Computed values

At the PBE level, tetrarooseveltite (BiAsO4) ((001) in-plane biaxial strain of +2%) shows a V/N of 13.4 Å³/atom. When unstrained BiAsO4 (I41/a) is measured, the volume is 12.58 Å³/atom (diffraction).
At the r2SCAN level, Ru6LuYC4 [No. 191] ((0001) in-plane biaxial strain of +0.75%) shows a V/N of 12.6 Å³/atom.
At the MACE-MPA-0 (machine-learned potential) level, FeNiB2 [Amm2] (-1% biaxial strain in the (001) plane) shows a V/N of 7.7 Å³/atom.
According to PBE, B2 AlRh [No. 221] (at 5 gigapascals) has a V/N of 13.2 Å³/atom.
According to MS2, ordered PbSe0.5Te0.5 [No. 6] ((010) in-plane biaxial strain of +3%) has a V/N of 32.2 Å³/atom.
At the LDA level, wurtzite CuI (uniaxial strain ε = +0.8% along [0001]) shows a V/N of 26.3 Å³/atom. In experiments on unstrained CuI (P63mc), the volume is 28.51 Å³/atom (diffraction).
At the PET-MAD-S 1.6 (machine-learned potential) level, Rh6MgP4 [No. 187] ((0001) in-plane biaxial strain of +1%) shows a V/N of 13.9 Å³/atom. Experimentally, unstrained Rh6MgP4 (P-6m2) has a volume of 13.69 Å³/atom (diffraction).
According to LDA, AgIn3 [P-6m2] has a V/N of 21.7 Å³/atom.
According to r2SCAN, YB6 [No. 221] ((111) in-plane biaxial strain of +0.75%) has a V/N of 9.8 Å³/atom.
According to rev-vdW-DF2, SnZnO2 [No. 99] (at 3 gigapascals) has a V/N of 15.4 Å³/atom.
At the SevenNet-0 (machine-learned potential) level, Tl4AsF [No. 166] shows a V/N of 28.8 Å³/atom.
According to GFN1-xTB (tight binding), InGa2Al3P6 [Cm] (-0.8% uniaxial strain along [001]) has a V/N of 22.4 Å³/atom.
According to SCC-DFTB (tight binding), Si [No. 206] ((001) in-plane biaxial strain of -2%) has a V/N of 18.0 Å³/atom. Measurements on unstrained Si (Ia-3) find a volume of 18.26 Å³/atom (diffraction).
According to PET-OMat-S (machine-learned potential), scrutinyite-type SnO2 has a V/N of 12.4 Å³/atom. In the lab, SnO2 (P42/mnm) shows a volume of 11.92 Å³/atom (diffraction).
According to PBE, Zn2CdMg3O6 [No. 156] ((0001) in-plane biaxial strain of +2%) has a V/N of 13.2 Å³/atom.
At the PET-OMAD-S (machine-learned potential) level, GaAl2N2P [P21] shows a V/N of 13.3 Å³/atom.